First-principles data

According to optB88-vdW, CdSiO3 in P21/c has a calculated least direct gap of 2.70 eV. Experiment gives it a band gap of 5.1 eV (powder, 10 K, synchrotron UV-VUV luminescence excitation edge).
According to B3LYP, FeTe2O5Br in P21/c has a calculated least direct gap of 2.88 eV.
At the RPBE level, hexagonal bismuth tellurium chloride in P6₃mc, no. 186 shows a calculated least direct gap of 1.81 eV. Experiment gives it a band gap of 0.7 eV (polar hexagonal layered, optical spectroscopy).
At the r2SCAN0 level, B2 thallium monochloride shows a calculated least direct gap of 3.80 eV. Experimentally, TlCl (Pm-3m) has a smallest direct gap of 3.41 eV (CsCl structure, 4.2 K, X6+ to X6-).
According to PBE0, Ba(N3)2 in P21/m has a calculated least direct gap of 5.87 eV.
At the rVV10 level, CuSiO3·H2O in R-3 shows a calculated least direct gap of 0.91 eV. When it is measured, the band gap is 3.8 eV (rhombohedral dioptase, hexahydrate, powder, 300 K, UV-VIS reflectance).
According to PBE0, tetragonal Sr₂ZnSn₂OS₆ in P-42₁m, no. 113 has a calculated least direct gap of 3.91 eV. As measured, it has a band gap of 3.52 eV.
At the optB86b-vdW level, hexagonal potassium enneahydridorhenate in P-62m, no. 189 shows a calculated least direct gap of 5.20 eV.
At the r2SCANh level, Gd-211 (Gd-211) shows a calculated least direct gap of 3.01 eV.
According to PBEsol, orthorhombic Cs₄Ge(P₂Se₆)₂ in Pca2₁, no. 29 (remark: it relaxed far from the starting structure) has a calculated least direct gap of 1.39 eV.
According to DD-r2SCANH with spin-orbit coupling, monoclinic CuNb₃O₈ in P2₁/c, no. 14 (r²SCAN-relaxed geometry) has a calculated least direct gap of 1.64 eV. As measured, it has a smallest direct gap of 1.45 eV (powder, optical absorption edge).
According to r2SCAN0, grossular (Ca₃Al₂Si₃O₁₂) has a calculated least direct gap of 8.34 eV.
At the optB86b-vdW level, NH6AsO4 in I-42d shows a calculated least direct gap of 4.41 eV.
According to HSE06+D3, hexagonal La₃CuGeSe₇ in P6₃, no. 173 has a calculated least direct gap of 2.20 eV. When La3CuGeSe7 (P63) is measured, the band gap is 2.0 eV (hexagonal, approximate value).
According to PBE, zinc-blende copper monochloride in F-43m, no. 216 has a calculated least direct gap of 0.52 eV. When it is measured, the band gap is 3.4 eV (sphalerite, 4.2 K, direct).
According to HSE06, KOH in P21/c has a calculated least direct gap of 5.48 eV.
At the rVV10 level, Ag3CuS2 in I41/amd shows a calculated least direct gap of 0.12 eV. Experimentally, it has a band gap of 1.05 eV (room-temperature tetragonal, powder, 300 K, diffuse reflectance).
According to CAM-B3LYP, K2AgVS4 in Fddd (on the r2SCAN+rVV10 structure) has a calculated least direct gap of 5.19 eV.
According to LDA, orthorhombic Ba₂BiInSe₅ in Cmc2₁, no. 36 has a calculated least direct gap of 1.13 eV.
According to HSE06, anglesite (PbSO4) in Pnma has a calculated least direct gap of 5.86 eV.
At the r2SCANh level, monoclinic KCu₄AsS₄ in P2₁, no. 4 (r²SCAN-relaxed geometry) shows a calculated least direct gap of 2.12 eV.
According to vdW-DF3-opt2, monoclinic tetrahydroxydiborane in P2₁/c, no. 14 has a calculated least direct gap of 4.61 eV.
According to LC-ωPBE, monoclinic manganese thiophosphate in C2/m, no. 12 (geometry from r2SCAN plus rVV10 nonlocal correlation) has a calculated least direct gap of 8.02 eV. When MnPS3 (C2/m) is measured, the band gap is 2.94 eV (layered MPS3 structure, 5 K, optical).
According to G0W0 from r2SCAN, plus r2SCAN's shift by spin-orbit coupling, Na2CdSnS4 in C2 (on the r2SCAN+rVV10 structure) has a calculated least direct gap of 3.59 eV.